Computed values

Crystal	Symmetry	Theory	Remark	Formation energy [eV per atom]	measured
Ga4PNSb2	I-4	r2SCAN meta-GGA	doubtful: it includes the strain energy of another functional's geometry	-0.21	-
cobalt tin silicide Co₃Sn₃Si	Cm, No. 8	r2SCAN meta-GGA	-	0.03	-
ZrTaNb2N4	P3m1	DFT-LDA	-	-1.69	-
ordered Al₀.₅In₀.₅As	P-3m1, No. 164	DFT-LDA	-	0.03	-
calcium titanium manganese oxide Ca₃TiMn₂O₉	P-3m1, No. 164	PBE+U	-	-2.78	-
Ta-Cu-Al compound TaCu₂Al	P4mm, No. 99	DFT (PBEsol)	-	-0.13	-
B2 RhAl	Pm-3m	DFT (PBE)	-	-1.05	formation enthalpy = -212.7 kJ/mol (powder, direct synthesis calorimetry)
cesium silver fluoride CsAgF₂	R-3m, No. 166	PET-MAD-S 1.6 (machine-learned potential)	-	-1.94	-
strontium niobium oxide SrNb₃O₆	R3m, No. 160	DFT (PBE)	-	-2.18	-
YSc2Al3N6	Cm	DFT (PBEsol)	-	-1.54	-
Ba₄Se₃O	Pm-3m, No. 221	DFT (PBE)	-	-2.01	-
magnesium indium aluminum oxide MgInAlO₄	Imma, No. 74	PBE+D3(BJ)	doubtful: it includes the strain energy of another functional's geometry	-2.35	-
Zr4NbN5	R-3m	r2SCAN meta-GGA	-	-1.82	-
mercury sulfide HgS	P3₁21, No. 152	DFT (PBEsol)	doubtful	-0.06	formation enthalpy = -58.2 kJ/mol (α (cinnabar), 298 K)
Ni3Cu3Si2	R-3m	PET-OMat-S (machine-learned potential)	-	-0.21	-
Sc₈O₈STe₃	P4/mmm, No. 123	MACE-MPA-0 (machine-learned potential)	-	-2.89	-
MnFePt3Ni3	P4mm	MACE-MPA-0 (machine-learned potential)	-	-0.19	-
HfGeSi2O8	P2221	MACE-MPA-0 (machine-learned potential)	-	-2.64	-
Mn2GaAl2Si	P4mm	DFT (PBEsol)	doubtful: it includes the strain energy of another functional's geometry	-0.24	-
hafnium platinum sulfide HfPtS₄	P-4m2, No. 115	DFT (PBE)	doubtful: it includes the strain energy of another functional's geometry	-0.47	-
H₂ZnSiO₄	Pm, No. 6	DFT (PBEsol)	-	-1.80	-
Ga₂ScB₃As₆	P3m1, No. 156	DFT (PBE)	-	-0.01	-
ordered In₀.₈Ga₀.₂P₀.₂As₀.₈	I4mm, No. 107	DFT (PBEsol)	-	-0.04	-
lanthanum yttrium aluminum oxide LaYAl₂O₆	P4/mmm, No. 123	DFT (PBEsol)	-	-3.34	-